First-principles data

We ran PET-OMat-S (machine-learned potential) on Pb3SnZn2Te6 (No. 156) and found that its volume is 32 Å³/atom.
When HfZr2VN4 (No. 5) (spin-polarized, FM) is calculated with hybrid DFT (HSE06), the volume is 11 Å³/atom.
When Ta3Nb3W4Mo4 (No. 65) is calculated with PET-OMat-S (machine-learned potential), the volume is 17 Å³/atom.
When Fe2Au5Si (Pbam) is calculated with DFT (r2SCAN) (remark: not the ground state), the volume is 16 Å³/atom.
We ran EAM (force field) on MoAu3Ni (No. 15) and found that its volume is 16 Å³/atom.
We ran rVV10 on MnBr2Cl (No. 40) and found that its volume is 26 Å³/atom.
When TiScBr6 (No. 148) is calculated with DFT-PBEsol, the volume is 27 Å³/atom.
When MgCdS2 (No. 123) (P = 3 GPa) is calculated with DFT-PBEsol, the volume is 18 Å³/atom.
When V5WRu4 (No. 123) is calculated with optPBE-vdW, the volume is 14 Å³/atom.
We ran PET-OMat-S (machine-learned potential) on Hf3Rh2PdAl3 (No. 189) (under biaxial strain of -1% in the (0001) plane) and found that its volume is 17 Å³/atom.
We ran DFT-PBEsol on Co3Ni (No. 187) (under biaxial strain of +1% in the (0001) plane) and found that its volume is 11 Å³/atom.
We ran PET-MAD-S 1.6 (machine-learned potential) on La2BiAs (P4/mmm) (at 0.5 GPa) and found that its volume is 32 Å³/atom.
We ran DFT (r2SCAN) on BiVCl6 (No. 148) (uniaxial strain ∥ [0001]: +1%) and found that its volume is 25 Å³/atom.
We ran DFT (r2SCAN) on W8Re (No. 139) and found that its volume is 16 Å³/atom.
When GePb11 (No. 157) is calculated with DFT (r2SCAN), the volume is 40 Å³/atom.
When FeCo9Pt2 (No. 156) (under biaxial strain of +3% in the (11-20) plane) is calculated with MACE-MPA-0 (machine-learned potential), the volume is 13 Å³/atom.
We ran DFT-PBEsol on CrAlF6 (No. 123) (ordered, space group P4/mmm, 67% unlike pairs) and found that its volume is 13 Å³/atom.
When Sn4Ge2Se3Te3 (P2/m) (+0.5% biaxial strain in the (001) plane) is calculated with DFT (r2SCAN), the volume is 28 Å³/atom.
We ran DFT (r2SCAN) on LuCoGe3 (No. 107) and found that its volume is 17 Å³/atom.
When Mn2Co2Al7 (C2/m) (-2% biaxial strain in the (001) plane) is calculated with DFT (r2SCAN), the volume is 13 Å³/atom.
When Hg7Se6Te (No. 160) is calculated with Stillinger-Weber (force field), the volume is 29 Å³/atom.
We ran HSE12s+SOC on Sr10N4SeS3 (No. 1) and found that its volume is 25 Å³/atom.
When Rh4Fe (No. 166) is calculated with DFT-PBEsol, the volume is 13 Å³/atom.
When tetracobalt nitride (No. 221) (P = 8 GPa) is calculated with vdW-DF2, the volume is 11 Å³/atom.
When PbSn2HgSe4 (Imma) (Imma order with 46% unlike pairs) is calculated with DFT (r2SCAN), the volume is 27 Å³/atom.
We ran hybrid DFT (HSE06) on Cs3Rb3Bi2 (No. 156) (under biaxial strain of +1.6% in the (0001) plane) and found that its volume is 57 Å³/atom.
When HfZrMo4O16 (No. 5) (under biaxial strain of -0.5% in the (001) plane) is calculated with DFT (r2SCAN), the volume is 13 Å³/atom.
When K2TiN2 (P-3m1) (-2.4% biaxial strain in the (0001) plane) is calculated with PET-OMat-S (machine-learned potential), the volume is 18 Å³/atom.
When ZrMo2S8 (C2/m) is calculated with r²SCAN+rVV10, the volume is 23 Å³/atom.
When Sc8Te3Se9 (No. 5) (under biaxial strain of +4.5% in the (010) plane) is calculated with DFT-PBEsol, the volume is 26 Å³/atom.
We ran rVV10 on C10H8BrN3O2 (No. 11) (under biaxial strain of +1% in the (001) plane) and found that its volume is 11 Å³/atom. In experiments on unstrained C10H8BrN3O2 (P21/m), the volume is 11.25 Å³/atom (295 K, diffraction).
When Ga5Al3As8 (No. 160) (uniaxial strain ∥ [11-20]: +0.5%) is calculated with PET-MAD-S 1.6 (machine-learned potential), the volume is 23 Å³/atom.